First-principles data

We ran HSE06 on ZnScGaO4 (space group R3m) and found that its calculated band gap is 4.25 eV.
When LaSbS (space group P4/nmm) is calculated with r2SCAN+rVV10, the magnetic moment is 0.00 μB per atom.
When CsZn2(BO3)F2 (space group R32) is calculated with r2SCAN, from the elastic constants, the longitudinal sound speed of a polycrystal is 3.73 km/s, the shear sound speed of a polycrystal is 2.05 km/s and the Debye temperature from the elastic constants is 227 K.
When CsAu2Zn (space group R-3m) is calculated with r2SCAN+rVV10, from the Fermi surface, the mean plasma frequency is 4.63 eV.
We ran r2SCAN on VSiB (space group I41/amd) and found that its volume is 9.9 Å³ per atom.
We ran the learned potential PET-MAD, at its own relaxed structure and not DFT's on ZnPtTe3 (space group R3m) and found that its volume, as a learned potential alone relaxes it is 27.37 Å³ per atom, its formation energy, as a learned potential alone relaxes it is -0.446 eV per atom and its energy above rivals, as a learned potential alone relaxes it is 65 meV per atom.
When HoNbO4 (space group C2/c) is calculated with HSE06 (remark: 4f levels left out), the calculated least direct gap is 5.38 eV. Experimentally, it has a band gap of 4.93 eV (monoclinic fergusonite, powder, UV-vis diffuse reflectance).
When Ca2PF (space group Pmmn) is calculated with r2SCAN (remark: without LO-TO splitting), the highest zone-center phonon is 346 cm⁻¹.
We ran optB86b-vdW on PtGeTe3 (space group R3m) and found that its volume is 26.1 Å³ per atom.
When Sc3Cd3CN (space group P3m1) is calculated with r2SCAN+rVV10, the formation energy is -0.83 eV per atom.
When CdIBr (space group Pmmn) is calculated with r2SCAN+rVV10, the static dielectric constant is 12.5.
We ran r2SCAN+rVV10 on ZnPo (space group P63mc) and found that its magnetic moment is 0.00 μB per atom.
We ran PBE on Li2PdAg (space group I4/mmm) and found that its magnetic moment is 0.00 μB per atom.
When RbAuBr3 (space group C2/m) is calculated with an independent-particle absorption spectrum (r2SCAN+rVV10, shifted to HSE06's gap) (remark: on HSE06's gap), the birefringence at 589 nm is 0.954 and the refractive index at 589 nm is 1.54.
We ran r2SCAN on Li2CoAl2Si (space group P3m1) and found that its magnetic moment is 0.00 μB per atom.
We ran HSE06 on Te3Cl2 (space group P21/c) and found that its calculated band gap is 1.96 eV. When Te3Cl2 (P21/c) is measured, the band gap is 1.52 eV.